{"compound": "dolomite-type CaSn(BO3)2", "method": "a hybrid's calculation of manganese's light (HSE06 ΔSCF on r²SCAN+U's structure, scaled to measurement)", "Mn²⁺ photoluminescence (PL) energy [eV]": 2.34}
{"compound": "rhombohedral Ba2(BH4)P", "space_group": "R3m", "method": "r²SCAN", "cell volume per atom [Å3/atom]": 18.7}